Task: estimate the HSEsol result for K₂CuNbS₄ (Fddd).
Answer: volume 25.8 A^3/atom
In the lab, K2CuNbS4 (Fddd) shows a volume of 26.50 Å³/atom (diffraction).

Q: What does HSE06+D3 give for ottemannite Sn2S3 (Pnma)?
A: The volume is 22.3 A^3/atom.
When it is measured, the volume is 23.28 Å³/atom (diffraction).

Task: estimate the r2SCAN meta-GGA result for Y₂MgIr₂ (Immm).
Answer: volume 20.9 A^3/atom

Q: What does r2SCAN meta-GGA give for DyVO₃ (Pnma)?
A: The volume is 11.2 A^3/atom.

Task: estimate the r2SCAN meta-GGA result for Ag₄(SeO₄)Te (P2₁3).
Answer: volume 17.5 A^3/atom

Task: estimate the r2SCAN meta-GGA result for Ta₂O₅ (C2).
Answer: volume 11.2 A^3/atom
In the lab, Ta2O5 (Pmmm) shows a volume of 12.73 Å³/atom (diffraction).

Q: What does r2SCAN+rVV10 give for Hg₃BeTe₄ (P4̄3m)?
A: The volume is 31.2 A^3/atom.

Q: What does r2SCAN meta-GGA give for MgHf₅N₆ (C2/m)?
A: The volume is 11.4 A^3/atom.